With PBE0, we obtain for Zn2MoO7Se [P2_1] a lattice parameter along the a axis of 5.144 Å, a lattice constant b of 8.505 Å, a c of 7.323 Å and a unit cell parameter beta of 99.19 °.

Calculations on gamma-InSe [R3m] with vdW-DF-cx yield a lattice parameter along the a axis of 4.018 Å and a c of 25.003 Å. When InSe (R3m) is measured, a = 4 Å (rhombohedral, X-ray diffraction).

Calculations on Cr2Ba3O8 [R-3m] with BLYP yield a lattice parameter along the a axis of 5.903 Å and a c of 21.688 Å. Experimentally, it has a = 5.745, c = 21.388 Å (296 K, diffraction).

With LDA, we obtain for TiCl4 [P21/c] a lattice parameter along the a axis of 9.236 Å, a lattice constant b of 6.199 Å, a c of 9.250 Å and a unit cell parameter beta of 102.45 °.

With vdW-DF2, we obtain for PtCaO3 [Cmcm] a lattice parameter along the a axis of 3.243 Å, a lattice constant b of 10.172 Å and a c of 7.552 Å. Experiment gives it a = 3.126, b = 9.92, c = 7.351 Å (diffraction, on the paper's own axes).

With r2SCAN, we obtain for monoclinic SnCu2S3 a lattice parameter along the a axis of 6.648 Å, a lattice constant b of 11.516 Å and a c of 6.670 Å. Experiment gives it a = 6.65, b = 11.53, c = 6.66 Å (powder, on the paper's own axes).

Calculations on beta-GeS2 with r2SCAN+rVV10 yield a lattice parameter along the a axis of 6.719 Å, a lattice constant b of 16.122 Å, a c of 11.445 Å and a unit cell parameter beta of 90.79 °. In experiments on GeS2 (P21/c), a = 6.695, b = 16.037, c = 11.423 Å (monoclinic layered, single crystal, 300 K, single-crystal X-ray diffraction, on the paper's own axes).

Calculations on MnNaF3 [Pnma] with HSE06+D3 yield a lattice parameter along the a axis of 5.729 Å, a lattice constant b of 7.940 Å and a c of 5.482 Å. When it is measured, a = 5.747, b = 8.004, c = 5.548 Å (diffraction, on the paper's own axes).

Calculations on LaAl [Cmcm] with revPBE yield a lattice parameter along the a axis of 9.547 Å, a lattice constant b of 7.821 Å and a c of 5.810 Å.

With rVV10, we obtain for Ti2GeC MAX phase a lattice parameter along the a axis of 3.111 Å and a c of 13.024 Å. Measurements on it find a = 3.079 Å (powder).

Calculations on Mn7SiO12 [I4_1/acd] with r2SCAN+rVV10 yield a lattice parameter along the a axis of 9.420 Å and a c of 18.643 Å. As measured, Mn7SiO12 (I41/acd) has a = 9.427, c = 18.695 Å (diffraction).

With PBE+D3, we obtain for CdSb [Pbca] a lattice parameter along the a axis of 6.471 Å, a lattice constant b of 8.291 Å and a c of 8.545 Å. Experimentally, CdSb (Pbca) has a = 6.47 Å (300 K, on the paper's own axes).

With MS2, we obtain for beta-GaS a lattice parameter along the a axis of 3.581 Å and a c of 16.712 Å. Experimentally, GaS (P63/mmc) has a = 3.59 Å.

With LDA, we obtain for Ga2Sn2S5 [Pna21] a lattice parameter along the a axis of 12.180 Å, a lattice constant b of 6.119 Å and a c of 10.614 Å. Experiment gives it a = 12.41, b = 6.22, c = 10.88 Å (diffraction, on the paper's own axes).

With r2SCAN, we obtain for Cu2CaBa2Tl2O8 [I4/mmm] a lattice parameter along the a axis of 3.846 Å and a c of 29.985 Å. In experiments on it, a = 3.855, c = 29.318 Å (single crystal, single-crystal X-ray diffraction).

Calculations on cubic TiCaO3 [Pm-3m] with BLYP yield a lattice parameter along the a axis of 3.913 Å. Measurements on it find a = 3.85 Å (cubic perovskite, pseudocubic).